GGA-PBE gives LaFe4C4 (P42/nmc) a volume of 9.5 Å³/atom.
MACE-MPA-0 (machine-learned potential) gives O5 Sn1 W1 (Amm2, #38) (biaxial ε∥ = +2%, (010) plane) a volume of 14.9 Å³/atom.
EAM (force field) predicts that Ag1 Pb3 (I4/mmm, #139) (biaxial ε∥ = -1.5%, (100) plane) has a volume of 26.6 Å³/atom.
PET-MAD-S 1.6 (machine-learned potential) gives NaCl-type indium(III) arsenide (+1.6% strain applied along the [110] axis) a volume of 23.1 Å³/atom. Measurements on unstrained InAs (F-43m) find a volume of 27.79 Å³/atom (diffraction).
GGA-PBEsol predicts that Al1 B2 Ga1 N4 (R3m, #160) has a volume of 8.4 Å³/atom.
GGA-PBE gives Co2 Fe1 Mo1 P2 (P-62m, #189) a volume of 11.6 Å³/atom.
PET-MAD-S 1.6 (machine-learned potential) gives As4 La3 Pt3 (I-43d, #220) a volume of 22.2 Å³/atom.
MACE-MPA-0 (machine-learned potential) gives Cu3 Ni3 Sn2 (R3m, #160) (external pressure of 6 GPa) a volume of 13.1 Å³/atom.
GGA-PBEsol gives Br6 Hg1 Na2 Zn1 (P4/mmm, #123) (external pressure of 4.5 GPa) a volume of 27.2 Å³/atom.
SevenNet-l3i5 (machine-learned potential) predicts that Ba2 Fe1 Hg1 S4 (P4/mmm, #123) (biaxial ε∥ = -0.5%, (110) plane) has a volume of 29.4 Å³/atom.
SevenNet-l3i5 (machine-learned potential) predicts that As1 Bi1 F12 Li2 (P-1, #2) (biaxial ε∥ = +0.8%, (001) plane) has a volume of 14.0 Å³/atom.
SevenNet-l3i5 (machine-learned potential) predicts that LaInSb (I41md) (at 0.5 GPa) has a volume of 31.5 Å³/atom.
GGA-PBEsol gives rock-salt scandium monoarsenide (Fm-3m, #225) a volume of 19.9 Å³/atom. In the lab, ScAs (Fm-3m) shows a volume of 20.39 Å³/atom (diffraction).
GGA-PBE gives Hf2 Mo1 Nb1 Si4 (Pmmm, #47) a volume of 16.4 Å³/atom.
PBEsol+D3(BJ) gives LaB6 (lanthanum hexaboride) (Pm-3m, #221) (+0.75% strain applied along the [001] axis) a volume of 9.9 Å³/atom. Experiment gives unstrained LaB6 (Pm-3m) a volume of 10.26 Å³/atom (diffraction).
PET-MAD-S 1.6 (machine-learned potential) gives Ge2 Mo1 Si2 W1 (Amm2, #38) a volume of 14.1 Å³/atom.
PET-MAD-S 1.6 (machine-learned potential) gives Al1 Ga1 N2 (Pm, #6) (biaxial ε∥ = -2.4%, (010) plane) a volume of 10.6 Å³/atom.
GGA-PBE gives Cd1 Pt1 Se2 (P-3m1, #164) a volume of 25.9 Å³/atom.
SCAN gives MgLiSn (F-43m) (+1% uniaxial strain along [111]) a volume of 21.7 Å³/atom.
GGA-PBE predicts that Si4 Ti1 Zr1 (F222, #22) (biaxial ε∥ = -1.6%, (010) plane) has a volume of 15.1 Å³/atom.
PET-OMat-S (machine-learned potential) gives C2 Cu1 Fe7 (P4/mmm, #123) (biaxial ε∥ = -0.5%, (001) plane) a volume of 10.6 Å³/atom.
GGA-PBEsol predicts that GaAs (gallium(III) arsenide) (biaxial ε∥ = -1.5%, (001) plane) has a volume of 22.3 Å³/atom. Measurements on unstrained GaAs (F-43m) find a volume of 22.59 Å³/atom (diffraction).
GGA-PBE gives Ni3 Pd1 Si2 (P-3m1, #164) (external pressure of 3 GPa) a volume of 11.8 Å³/atom.
PBE+U gives Ba1 Eu2 O5 Si1 (I4/mcm, #140) a volume of 15.3 Å³/atom.